Computed values

α-alane (P = 10 GPa) was studied in PBE0, where its theoretical smallest direct gap equals 5.547 eV. Measurements on AlH3 (R-3c) at ambient pressure find an optical gap of 3.72 eV (powder, UV-vis diffuse reflectance absorption edge).

Within HSEsol, delafossite CuGaO2 in R-3m (at 20 GPa) is found to have a theoretical smallest direct gap of 3.814 eV. In experiments on CuGaO2 (Pna21) at ambient pressure, the band gap is 1.47 eV (powder, diffuse reflectance absorption edge).

Within B3LYP, zinc blende aluminium phosphide in #216 (+1% isotropic strain within the (001) plane) is found to have a theoretical smallest direct gap of 4.641 eV. Experiment gives unstrained AlP (cubic, F-43m) a smallest direct gap of 3.6 eV (4.2 K, at Γ point).

cubic antiperovskite K₃OI was studied in HSE06, where its theoretical smallest direct gap equals 2.341 eV.

3C-silicon carbide in #216 (-0.5% isotropic strain within the (001) plane) was studied in GW (G₀W₀@PBE), where its theoretical smallest direct gap equals 5.611 eV. When unstrained SiC (cubic, F-43m) is measured, the smallest direct gap is 6.0 eV (300 K).

B2PSb in R3m was studied in HSE06@PBE, where its theoretical smallest direct gap equals 2.297 eV.

Within HSE06, cubic LiCdAs in #216 (in the LiZnAs lattice) is found to have a theoretical smallest direct gap of 1.477 eV.

Within GW (G₀W₀@PBE), trigonal LaYO₃ (lanthanum yttrium oxide) in #156 (P = 1.5 GPa) is found to have a theoretical smallest direct gap of 6.280 eV.

Within HSE06+D3(BJ), trigonal B₂AlN₃ in #156 is found to have a theoretical smallest direct gap of 5.581 eV.

Within PBE0, hawleyite (cadmium sulphide) (P = 1 GPa) is found to have a theoretical smallest direct gap of 2.918 eV. When CdS (sphalerite, F-43m) at ambient pressure is measured, the band gap is 2.42 eV (298 K).

La2O2Te in I4/mmm (+3% biaxial strain in the (001) plane) was studied in HSE06@PBE, where its theoretical smallest direct gap equals 3.296 eV.

hexagonal lanthanum(III) bromide was studied in HSE06@PBE, where its theoretical smallest direct gap equals 5.536 eV. Experiment gives LaBr3 (P63/m) an optical gap of 5.4 eV (10 K, synchrotron luminescence excitation spectra).